DFT results

Measurements on BaWO4 (I41/a) find a bulk modulus of 57 GPa. With r2SCAN, we obtain for tetragonal barium tungstate a bulk modulus K of 63 GPa.
Calculations on neutral Ge on the Pt site (Ge_Pt) in Ca₂PtGe₂ (calcium platinum germanide) (space group #12) (30-atom supercell, elemental reference states) with BEEF-vdW (remark: doubtful: it includes the strain energy of another functional's geometry) yield an E_f of 1.64 eV.
Calculations on Y₈As₃Te₄Se (space group #166) with HSE06 yield a near-Fermi-level density of states (DOS, window half-width ≈ 0.4 eV) of 0.330 states/eV per atom.
With WC, we obtain for the (100) surface of Ba3In2Ge2 (space group Immm) (8.9 Å film) (remark: doubtful: it includes the strain energy of another functional's geometry) a γ_surf of 0.78 J m⁻².
Calculations on neutral interstitial H (Hᵢ) in Rb₂PdH₆ (rubidium palladium hydride) (space group #225) (36-atom supercell) with MS-B86bl yield a total magnetization of the cell of 1 μ_B and a highest spin moment of any atom of 0.345 μ_B.
With r2SCAN, we obtain for NbV2Mo3Si2 (space group C2) a volume per atom of 14.3 Å³/atom.
With GAM, we obtain for WMo₃P₆Sb₂ (space group #8) a volume per atom of 15.4 Å³/atom.
Calculations on a (100) film of YbAu₂Si₂ (ytterbium gold silicide) (≈11 Å thick, Au → Ag substitution at the outermost Au sites) with HSE06 yield a calculated band-gap energy of 0.00 eV.
Calculations on the neutral Ag vacancy (V_Ag) in Ag₂CdSnS₂Se₂ (space group #5) (32-atom supercell, elemental reference states) with HSE06 (remark: doubtful: it includes the strain energy of another functional's geometry) yield an E_f of 1.54 eV.
With r2SCAN, we obtain for neutral Ru on the Al site (Ru_Al) (site 2 of 6) in Ru₄IrNiAl₆ intermetallic (space group #99) (48-atom supercell) a mean radial shift ⟨Δr⟩ of the defect's first neighbours (negative if inward) of 0.013 Å and a largest displacement magnitude among host-lattice atoms of 0.072 Å.
Calculations on Cs2Rb4Au6Sb3As (space group Pm) with r2SCAN yield an average electron effective mass of 0.28 m₀.
Calculations on Zr₄Ta₂C₅ (zirconium tantalum carbide) (space group #12) with BLYP yield a near-Fermi-level density of states (DOS, window half-width ≈ 0.4 eV) of 0.301 states/eV per atom.
With HSE06, we obtain for the (110) surface plane of Zr₃Ga₅ intermetallic (space group #63) (11.0-Å-thick slab) a workfunction of 4.21 eV.
With PBEsol, we obtain for Sn7C (space group P-4m2) a near-Fermi-level density of states (DOS, window half-width ≈ 0.4 eV) of 0.280 states/eV per atom.
Calculations on the (100) surface plane of Fe₈Co₂Si (iron cobalt silicide) (space group #12) (13.7-Å-thick slab) with r2SCAN yield a workfunction of 4.40 eV.
When VFe2Ga (Fm-3m) is measured, a = 5.776 Å (L2_1). With r2SCAN, we obtain for VFe₂Ga intermetallic (space group #225) a lattice constant a of 5.663 Å.
With r2SCAN+D3(BJ), we obtain for the MgCd₄S₃Se₂ (112̄0) surface (space group #160) (4.2-Å-thick slab) a calculated smallest direct gap of 2.619 eV.
With HSE06, we obtain for B replacing C (B_C) (site 3 of 5) in Si₆C₅Ge (space group #6) (1-in-10 replacement) a substitutional energy of 0.25 eV.
With MACE-MPA-0 (machine-learned potential), we obtain for the (112̄0) surface plane of BaZnSn intermetallic (space group #194) (7.0-Å-thick slab) a γ_surf of 0.61 J m⁻².
With PBEsol, we obtain for the neutral Zn vacancy (V_Zn) (site 1 of 5) in MgZn₅S₂Se₄ (space group #8) (24-atom supercell, elemental reference states) (remark: doubtful) an E_f of 3.43 eV.
With MS-B86bl, we obtain for Os replacing Fe (Os_Fe) in FeCo₄Ga₃ intermetallic (space group #123) (1-in-4 replacement) (remark: doubtful) a total magnetization of the cell of 23.84 μ_B.
Measurements on GdNbO4 (C2/c) find a band gap of 4.93 eV (monoclinic fergusonite, powder, UV-vis diffuse reflectance). With r2SCAN0, we obtain for GdNbO4 (space group C2/c) a calculated widest band gap in the vicinity of the Fermi level of 6.106 eV, a calculated electronic gap between occupied and empty levels of 6.106 eV and a highest spin moment of any atom of 6.807 μ_B.
With MACE-MPA-0 (machine-learned potential), we obtain for the (11-20) surface of Sc2C (space group P-3m1) (6.6 Å film) a γ_surf of 1.44 J m⁻².
With HSE06, we obtain for a neutral Ta vacancy (next to 4 Al and 8 Ta) in Ta2Al (space group I41/amd) (24-atom cell, Al-rich) (remark: doubtful: it includes the strain energy of another functional's geometry) an E_f of 2.62 eV.
Calculations on a (10-10) film of AuGa (about 10 Å thick, with Si for the outermost Ga) with BEEF-vdW yield a workfunction of 4.91 eV.
Calculations on the neutral vanadium vacancy (Vac_V) (next to 8 V) in V₃Ir intermetallic (space group #225) (supercell size: 32 atoms, chemical potential limit: V-rich) with HSE06 (remark: doubtful: it includes the strain energy of another functional's geometry) yield an E_f of 2.29 eV.
Calculations on the neutral Au vacancy (V_Au) in Ti₄AuAg intermetallic (space group #123) (24-atom supercell) with TM yield a near-Fermi-level density of states (DOS, window half-width ≈ 0.4 eV) of 0.821 states/eV per atom.
With HISS, we obtain for the (110) surface of Nb5Cr4Al (space group P4/mmm) (8.8 Å film) a workfunction of 4.75 eV.
Calculations on the (0001) surface plane of Fe₆Ga intermetallic (space group #166) (11.4-Å-thick slab) with PBEsol yield a near-Fermi-level density of states (DOS, window half-width ≈ 0.2 eV) of 1.018 states/eV per atom, a spin polarization around the Fermi energy of -20.58 % and a highest spin moment of any atom of 2.927 μ_B.
With LDA, we obtain for the Zn₃Se₂Te (101̄0) surface (space group #186) (10.6-Å-thick slab) (remark: doubtful: it includes the strain energy of another functional's geometry) a γ_surf of 0.44 J m⁻².
With r2SCAN+D3(BJ), we obtain for the (010) surface of Ti3MoC4 (space group C2/m) (7.6 Å film) a workfunction of 3.89 eV.
Calculations on the (010) surface plane of Sc₆Ir₅Pt intermetallic (space group #65) (19.9-Å-thick slab) with HISS yield a calculated band-gap energy of 0.00 eV.